Crystal & Symmetry & System & Method & Remark & ΔH$_{f}$ [eV atom⁻¹] & measured \\
\hline
Cu$_{3}$AgZn$_{2}$Ge$_{2}$Se$_{8}$ & C2 & - & PET-OMat-S (machine-learned potential) & - & -0.34 & - \\
ordered RbNaCuSb$_{0.5}$P$_{0.5}$ & Pm & - & MACE-MPA-0 (machine-learned potential) & doubtful & -0.29 & - \\
In$_{3}$Se$_{2}$S$_{2}$ & C2/m & - & PBEsol+D3(BJ) & doubtful: it includes the strain energy of another functional's geometry & -0.57 & - \\
Cu$_{4}$AlGa$_{2}$BS$_{8}$ & C2 & - & DFT-LDA & doubtful: it includes the strain energy of another functional's geometry & -0.67 & - \\
Sc$_{3}$ZnAl$_{2}$ & P4/mmm & - & N12 & doubtful: it includes the strain energy of another functional's geometry & -0.42 & - \\
ordered Cd$_{0.8}$Zn$_{0.2}$S$_{0.8}$Te$_{0.2}$ & Imm2 & - & TM & doubtful: it includes the strain energy of another functional's geometry & -0.54 & - \\
YGaN2 & P3121 & - & PET-OMAD-S (machine-learned potential) & - & -1.05 & - \\
Pt$_{4}$Sn & I4/m & - & PET-OMat-S (machine-learned potential) & - & -0.22 & - \\
Co$_{3}$Zn$_{2}$Ge$_{2}$ & R$\bar{3}$m & - & rVV10 & doubtful: it includes the strain energy of another functional's geometry & -0.05 & - \\
Sc$_{3}$Zr & P$\bar{6}$m2 & - & HSE06 hybrid DFT & doubtful: it includes the strain energy of another functional's geometry & 0.00 & - \\
Cu$_{2}$SnCl$_{6}$ & R3 & sheet, 1-layer & DFT-LDA & doubtful: it includes the strain energy of another functional's geometry & -0.82 & - \\
NaAg$_{2}$TlSe$_{2}$ & P$\bar{3}$m1 & - & SCAN & doubtful: it includes the strain energy of another functional's geometry & -0.46 & - \\
CuAg$_{2}$Sn$_{3}$Sb$_{3}$ & R3 & - & rVV10 & doubtful: it relaxed to a cell whose proportions differ from the given one's by over 8% & 0.10 & - \\
LaYCu$_{2}$Si$_{2}$ & P$\bar{3}$m1 & - & MS-PBEl & doubtful: it includes the strain energy of another functional's geometry & -0.63 & - \\
VCl$_{3}$ & C2/m & - & HSE06+D3(BJ) & doubtful: it includes the strain energy of another functional's geometry & -1.69 & VCl3 (R-3): formation enthalpy -580.8 kJ/mol (298 K, standard value quoted from the CRC Handbook) \\
Fe2AlSi & P4/mmm & - & DFT-LDA & doubtful: it includes the strain energy of another functional's geometry & -0.61 & - \\
Fe$_{6}$ZrGe$_{4}$ & R$\bar{3}$m & - & PET-OMat-S (machine-learned potential) & not the ground state & -0.25 & - \\
Fe$_{5}$Co$_{3}$ & Im$\bar{3}$m & - & HSE06 hybrid DFT & doubtful: it includes the strain energy of another functional's geometry & -0.30 & - \\
La$_{4}$RuAu$_{3}$ & Pmm2 & - & HSE06 hybrid DFT & - & -0.71 & - \\
ordered Ba$_{0.5}$Ca$_{0.5}$As & P$\bar{6}$2m & - & DFT (PBEsol) & - & -1.05 & - \\
Cu$_{2}$AgNi$_{3}$O$_{6}$ & C2/m & - & r2SCAN meta-GGA & - & -0.91 & - \\
K2SnSeTe & P21/m & - & DFT (PBEsol) & - & -0.82 & - \\
Ta3Al2C & P4132 & - & r2SCAN+rVV10 & - & -0.54 & - \\
BaAgGaGe2 & I-4m2 & - & OFR2 & doubtful: it includes the strain energy of another functional's geometry & -0.39 & - \\